## Ag-Co compound AgCo8 (I4/mmm)
GGA-PBEsol results
magnetic moment: 1.4 Bohr magnetons per atom

## CHI3 (P63), pressure: 8 GPa
B3PW91 results
calculated band-gap energy: 2.5 eV

## In2BSbAs2 (Imm2), uniaxial strain ∥ [100]: -1%
r²SCAN results
a-axis lattice constant: 3.998 Å
length of lattice vector b: 4.076 Å
cell length c: 18.29 Å
mass per unit volume: 5.706 g/cm3
average distance from each atom to its closest neighbor: 2.454 Å
shortest As nearest-neighbour distance: 2.284 Å

## NaClF6 (R-3)
r²SCAN+D3(BJ) results
remark: doubtful: it includes the strain energy of another functional's geometry
formation energy: -1.2 eV/atom

## Pd9InSn2 (P4/mmm)
GGA-PBEsol results
formation energy: -0.5 eV/atom

## lanthanum yttrium oxide (LaYO3) (Imma), (100) in-plane biaxial strain of -1%
GGA-PBEsol results
electron effective mass: 0.76 m₀

## Ti2IrPtNi2Tl2 (P-4m2)
HSE06 results
volume: 16 Å3/atom

## SnSi9C2 (P3m1)
r²SCAN+rVV10 results
N(E) within ~0.4 eV of EF: 0.128 states/eV per atom

## W2Mo5 (I4/mmm)
r²SCAN results
N(E) within ~0.2 eV of EF: 0.525 states/eV per atom
VRH shear modulus G: 135.0 GPa
VRH-averaged elastic modulus E: 350.1 GPa
single-crystal elastic constant C11: 509.5 GPa
single-crystal elastic constant C12: 176.6 GPa
single-crystal elastic constant C13: 174.1 GPa

## LaYSbBi (R3m), uniaxial strain ∥ [11-20]: +1%
r²SCAN results
volume: 34 Å3/atom

## Hg7O3Cl2 (Pbcm), (001) in-plane biaxial strain of +1%
CHGNet 0.3.0 (machine-learned potential) results
volume: 26 Å3/atom
experimental value: unstrained Hg7O3Cl2 (Pbcm): volume 22.09 Å³/atom (diffraction)

## Sr2GeO4 (I4/mmm)
r²SCAN results
calculated band-gap energy: 3.4 eV